DFT results

hexagonal GeSe2 in P6_3mc (under biaxial strain of -4.5% in the (0001) plane) was studied in optPBE-vdW, where its theoretical band gap equals 0.00 eV. Measurements on unstrained GeSe2 (P21/c) find a band gap of 2.74 eV (at an unstated temperature).

Within r2SCANh, InS in P-6m2 is found to have a theoretical band gap of 1.78 eV. Experiment gives InS (Pnnm) a band gap of 1.9 eV (single crystal, 300 K, optical measurements).

Within DFT (PBEsol), tetragonal AgAu2Ga in P4/mmm is found to have a theoretical band gap of 0.00 eV.

Within vdW-DF-cx, ε-NTi2 is found to have a theoretical band gap of 0.00 eV.

Within HSE06 hybrid DFT, orthorhombic NbRu2Ta2W in Cmmm (at 5 GPa) is found to have a theoretical band gap of 0.00 eV.

Within MS1, tetragonal Ag2GeTe4Zn in I-4 (shear strain of +1.2% between the [100] and [001] directions) is found to have a theoretical band gap of 0.18 eV.

Within DFT-LDA, trigonal Ge2S3Se3Sn in P3m1 is found to have a theoretical band gap of 0.00 eV.

Within r2SCAN+SOC, orthorhombic Cd4Mg2S5Se in Pmm2 is found to have a theoretical band gap of 1.03 eV.

cubic AlMnTe in F-43m (constrained to the MnRhTe lattice) was studied in LDA+SOC, where its theoretical band gap equals 0.00 eV.

Cr2S3Se in P3m1 (at 8 GPa) was studied in TASK, where its theoretical band gap equals 0.00 eV.

Within HLE17, triclinic BrCl5LuNa3 in P1 is found to have a theoretical band gap of 6.52 eV.

tetragonal C3NRu4Ti4 in I4mm was studied in HSE06 hybrid DFT, where its theoretical band gap equals 0.00 eV.

Within HSE03+SOC, rhombohedral ordered HgS0.2Te0.8 in R3m is found to have a theoretical band gap of 0.00 eV.

Within HSE06 hybrid DFT, hexagonal CaMg3 in P6_3/mmc is found to have a theoretical band gap of 0.00 eV.

rhombohedral CaCl6GeNa2 in R3 was studied in HSE06 hybrid DFT, where its theoretical band gap equals 5.06 eV.

wurtzite BeS (at 3 GPa) was studied in DFT-LDA, where its theoretical band gap equals 3.37 eV. Experimentally, BeS (F-43m) at ambient pressure has a band gap of 5.5 eV.

Within DD-r2SCANH, Ca2Nb2O7 in C2/m is found to have a theoretical band gap of 7.25 eV. In the lab, Ca2Nb2O7 (phase not stated) shows a band gap of 4.3 eV (powder).

tetragonal BrCdCl2Cs in P4/mmm was studied in r2SCAN+D4, where its theoretical band gap equals 2.03 eV.

orthorhombic AgGa2SnSr in Imm2 was studied in DFT (PBEsol), where its theoretical band gap equals 0.00 eV.

rhombohedral N2Zr3 in R-3m was studied in HSEsol, where its theoretical band gap equals 0.00 eV.

rhombohedral Ba2La4OS7 in R3m was studied in r2SCAN+D4, where its theoretical band gap equals 2.90 eV.

Sn3Ge2S10 in P-3m1 (-0.8% biaxial strain in the (0001) plane) was studied in DSH, where its theoretical band gap equals 1.82 eV.

Within HSE06 hybrid DFT, Ti2ZrNi in P4/mmm (on the lattice of Ti2NbNi) is found to have a theoretical band gap of 0.00 eV.

Within rev-vdW-DF2, tetragonal AgAsCuO4 in I-4 (shear strain of +3% between the [100] and [001] directions) is found to have a theoretical band gap of 0.00 eV.